{"formula": "GeSi7", "sg": "C2/m, no. 12", "case": "(010) in-plane biaxial strain of -0.75%", "xc": "r²SCAN", "longest distance from Ge to its first shell of neighbours [Å]": 2.384, "strain normal to the (010) plane [%]": 0.363}
{"formula": "L12 Ni3Mn", "sg": "Pm-3m, no. 221", "xc": "r²SCAN", "volume [Å³/atom]": 11.2, "observed": "volume = 11.60 Å³/atom (diffraction)"}
{"formula": "Hf2ZrTiO8", "sg": "C2/m, no. 12", "xc": "LDA (VWN)", "calculated band gap [eV]": 1.71}
{"formula": "GeSb2STe3", "case": "sheet, -1.5% in-plane uniaxial strain perpendicular to the shortest lattice vector", "xc": "HSE03", "calculated smallest direct gap [eV]": 0.518}
{"formula": "CoAgAl", "sg": "P3m1", "case": "+2.4% biaxial strain in the (0001) plane, other dimensions held", "xc": "EAM (force field)", "energy relative to the unstrained cell [meV/atom]": 15.78, "mean in-plane stress, positive in tension [GPa]": 6.638}
{"formula": "Ba2FeNbO6", "sg": "P4/mmm, no. 123", "xc": "CHGNet 0.3.0 (machine-learned potential)", "remark": "without LO-TO splitting", "top optical phonon [cm-1]": 644}
{"formula": "BaPbHf2O6", "sg": "P4/mmm, no. 123", "case": "(001) in-plane biaxial strain of -1.6%", "xc": "GGA-PBEsol", "strain normal to the (001) plane [%]": 0.866}
{"formula": "Ta2NbP3", "sg": "P-62m, no. 189", "xc": "PET-OMat-S (machine-learned potential)", "elastic constant C44 [GPa]": 68.81, "Poisson's ratio (Hill average)": 0.389, "longitudinal speed of sound in a polycrystal [km/s]": 4.957, "transverse speed of sound in a polycrystal [km/s]": 2.115, "elastic Debye temperature [K]": 271.6}
{"formula": "LiGaSTe", "sg": "Aem2, no. 39", "xc": "GGA-PBEsol", "remark": "doubtful", "mean electron mass [m_e]": 0.31}
{"formula": "Zr6CN3", "sg": "R3", "case": "-4.5% biaxial strain in the (0001) plane", "xc": "GGA-PBE", "calculated band gap [eV]": 0.00}
{"formula": "Hg2Zn2SeTe3", "sg": "Pm, no. 6", "case": "(001) in-plane biaxial strain of -1%", "xc": "Stillinger-Weber (force field)", "energy relative to the unstrained cell [meV/atom]": 1.403, "mean in-plane stress, positive in tension [GPa]": -0.777}
{"formula": "GaAlAsP", "sg": "Pmm2, no. 25", "case": "P = 1.5 GPa", "xc": "GFN1-xTB (tight binding)", "volume [Å³/atom]": 21.7}
{"formula": "CoPtNi2Si4", "sg": "Pm, no. 6", "case": "(001) in-plane biaxial strain of +2%", "xc": "GGA-PBEsol", "density of states within about 0.2 eV of the Fermi level [states/eV per atom]": 0.284, "energy relative to the unstrained cell [meV/atom]": 9.697, "mean in-plane stress, positive in tension [GPa]": 6.056}
{"formula": "GeSb2Se2Te2", "sg": "Imm2", "xc": "r²SCAN", "lattice constant a [Å]": 5.888, "lattice constant b [Å]": 5.949, "lattice constant c [Å]": 12.02, "density [g/cm³]": 5.750, "mean distance to the nearest neighbour [Å]": 2.697}
{"formula": "SnS2", "sg": "Fd-3m", "xc": "PET-OMat-S+D3(BJ) (machine-learned potential)", "volume [Å³/atom]": 23.0}
{"formula": "Ge2SbAlTe5", "sg": "P3m1, no. 156", "xc": "rev-vdW-DF2", "volume [Å³/atom]": 28.5}